Simulation summary

[HSE06] tetragonal BiAg₂O₄ [I4₁/a, #88]: volume = 13.2 Å^3/atom
[PBEsol] orthorhombic NiVB₃ [Cmcm, #63], (010) facet, no spin: surface energy γ = 2.00 J/m²
[r²SCAN+rVV10] monoclinic Ge₃As₂P [C2/m, #12]: density = 4.83 g/cm³, decomposition energy ΔEd (compound minus competing phases) = 0 meV per atom, cohesion energy = 3.69 eV per atom
[r2SCAN] cubic Mo₇Hf [Im-3m, #229]: volume = 16.1 Å^3/atom
[r2SCAN] triclinic Ta₄Mg₅O₁₅ [P1, #1]: ΔEf = -3.07 eV per atom
[the study of a defect (r²SCAN, against HSE06's band edges)] monoclinic Ti₃O₃N₂ [C2/m, #12], Al-for-Ti substitution: ΔHf of the defect at EF = E_VBM + Eg/2 in its most favorable growth limit = 1.61 eV
[r²SCAN+rVV10] monoclinic vanadyl arsenate [P2₁/c, #14]: decomposition energy ΔEd (compound minus competing phases) = 32 meV per atom
[HSE06] AgMo3O10 [P2/c]: ΔEf = -1.58 eV per atom
[r2SCAN] trigonal Pd₂S [P-3m1, #164]: bulk modulus K = 142 GPa
[r2SCAN] Cs3SbO4 [Pnma]: volume = 25.6 Å^3/atom
[HSE06+D3] rhombohedral InSCl [R3m, #160]: ΔEf = -0.97 eV per atom
[r2SCAN] orthorhombic Nb₁₄Ba₄O₂₃ [Cmmm, #65]: volume = 13.2 Å^3/atom; vs expt.: volume 13.10 Å³/atom (diffraction)
[r²SCAN+rVV10] orthorhombic Dy₂Se₂S [Immm, #71]: density = 6.29 g/cm³, decomposition energy ΔEd (compound minus competing phases) = 40 meV per atom
[HSE06] BaLaFeTiO6 [Pma2]: maximum local magnetic moment = 3.95 μ_B, saturation magnetization = 0.00 T, E(lowest non-FM order) − E(FM) = -188 meV per magnetic atom
[r2SCAN] cubic AlNi₁₆Sm₆Si₆ [Fm-3m, #225]: bulk modulus K = 135 GPa
[PBEsol] monoclinic alumina [C2/c, #15]: volume = 9.4 Å^3/atom; vs expt.: Al2O3 (R-3c): volume 8.49 Å³/atom (diffraction)
[HSE06] cubic Sr₂P₇I [P2₁3, #198]: theoretical direct band gap = 2.84 eV
[r2SCAN] Sc2AlN [P63/mmc]: ΔEf = -1.24 eV per atom
[r2SCAN] tetragonal CuPt₂Pd₄Co [P4/mmm, #123]: volume = 14.2 Å^3/atom
[r2SCAN] CaGe2O5 [P-1]: volume = 11.1 Å^3/atom; vs expt.: volume 11.35 Å³/atom (diffraction)
[r2SCAN] triclinic dimanganese boride [P-1, #2]: modulus of rigidity = 109 GPa, Young modulus = 250 GPa
[HSE06+D3] triclinic N₂H₈ThW₆S₂₀Br₁₄ [P-1, #2]: volume = 22.7 Å^3/atom
[r2SCAN] orthorhombic InPtIrBa₅ [Ima2, #46]: ΔEf = -0.50 eV per atom
[r2SCAN] BaGdCo3B3F [P4/nmm]: modulus of rigidity = 71 GPa, Young modulus = 178 GPa